First-principles data

1. monoclinic Sc3Au2Zn2In2 in Cm: SevenNet-0 (machine-learned potential) volume 20 Å³ per atom
2. rhombohedral Sc3Ga3WO12 in R3, on the lattice of Sc3In3WO12: LDA calculated band gap 3.0 eV
3. rhombohedral Al6N5As in R3, +0.5% biaxial strain in the (0001) plane: rSCAN mean electron effective mass 0.26 electron masses
4. rhombohedral H4MnP3NS6 in R3: PET-OMat-S (machine-learned potential) (remark: without LO-TO splitting) highest zone-center phonon frequency 3295 cm⁻¹
5. trigonal Hf4TiNbN6 in P3m1, +3.6% shear strain between [0001] and [1-100]: PET-OMat-S (machine-learned potential) energy relative to the unstrained cell 8.067 meV/atom, shear stress 6.452 GPa
6. rhombohedral Ti3TaC2N2 in R-3m, +2.25% biaxial strain in the (10-10) plane: GFN1-xTB (tight binding) volume 9 Å³ per atom
7. hexagonal zinc monosulfide in P6_3mc, +0.75% uniaxial strain along [1-100]: PET-MAD-S 1.6 (machine-learned potential) volume 20 Å³ per atom [measured: unstrained ZnS (16-layer polytype, P63mc): volume 19.78 Å³/atom (diffraction)]
8. C8H8N18O8 in P-1, +2% biaxial strain in the (001) plane, other dimensions held: HSE06+D3 mean distance to the nearest neighbour 1.191 Å, shortest distance from O to its first shell of neighbours 1.217 Å, longest distance from O to its first shell of neighbours 1.226 Å